Computed values

Formula	Symmetry	System	experiment	Method	Remark	Result
ordered GaSb$_{0.5}$As$_{0.25}$P$_{0.25}$	No. 111	-	-	LAK	-	effective mass of electrons 0.04 m₀
Nb$_2$O$_3$Se	No. 156	Ta$_\text{Nb}$ center (3-fold site), -3% biaxial strain in the (0001) plane (indexed on the ordered cell), 12.5% Ta doping	-	PBE+D3(BJ)	doubtful: the cells may differ in a second way, such as a distortion that only some of them made, so their differences needn't come from the stated change	average DOS within approximately ±0.4 eV of the Fermi level 0.637 states/eV per atom
Lu2Si4TaNbO16	P-4m2	-	-	DFT-PBEsol	-	polycrystalline P-wave velocity 7.537 km s⁻¹; polycrystalline shear wave velocity 4.052 km s⁻¹; elastic Debye temperature θ$_D$ 610.8 K
InAlAsSb	R3m	neutral In-on-As antisite, 28-atom cell	-	PW91	-	average DOS within approximately ±0.4 eV of the Fermi level 0.439 states/eV per atom
AuBr	P42/ncm	sheet, 2 layers	-	HSE06@PBE	-	electron affinity χ 3.2 eV
Pt$_6$Se$_5$STe$_6$	No. 157	-	-	PBE+D3(BJ)	-	mixing enthalpy with respect to P-3m1 PtSTe and P-3m1 PtSeTe 1.359 meV/atom
Cd8TeSe7	P3m1	-	-	PW91	doubtful: it includes the strain energy of another functional's geometry	formation enthalpy -0.6 eV atom⁻¹
α-MoCl$_3$	-	sheet, 1-layer	-	DFT (LDA)	-	net spin moment 0.0 Bohr magnetons per atom
ordered Mg$_{0.25}$Zn$_{0.75}$O	No. 8	(010)-oriented surface, 6.5 Å thick	Mg0.25Zn0.75O (alloy, wurtzite, P63mc): band gap 3.8 eV (film, 300 K, optical absorption)	DFT-PBEsol	-	theoretical smallest valence-to-conduction band gap at the same k-point 1.830 eV
rock-salt ScN	-	(110)-oriented surface, 16.0 Å thick	-	DFT-r2SCAN	-	E$_{vac}$ − E$_{VBM}$ 3.4 eV
ordered InP$_{0.5}$As$_{0.5}$	No. 156	(11-20)-oriented surface, 4.3 Å thick	-	WC	-	electron affinity χ 3.5 eV
rock-salt TlBr	Fm-3m	(110) surface, 9.3 Å film	bulk TlBr (Pm-3m): band gap 2.7 eV	HSE06@PBE	-	theoretical E$_g$ 3.4 eV
AlN	No. 187	sheet, 3-layer	-	rVV10	-	mean distance to the closest neighbouring atom 1.813 Å; vertical height h between the lowest and highest atoms 6.041 Å; avg. interlayer spacing 3.018 Å
Sn3Si	Cm	-	-	vdW-DF-C09	-	average DOS within approximately ±0.4 eV of the Fermi level 0.096 states/eV per atom
YScN$_2$	No. 123	-	-	DFT-HSE06	-	theoretical E$_g$ 1.0 eV
Sn$_3$Se$_2$S$_4$	No. 2	sheet, 2-layer	-	DFT (LDA)	-	cleavage energy E$_{cl}$ 0.2 J/m^2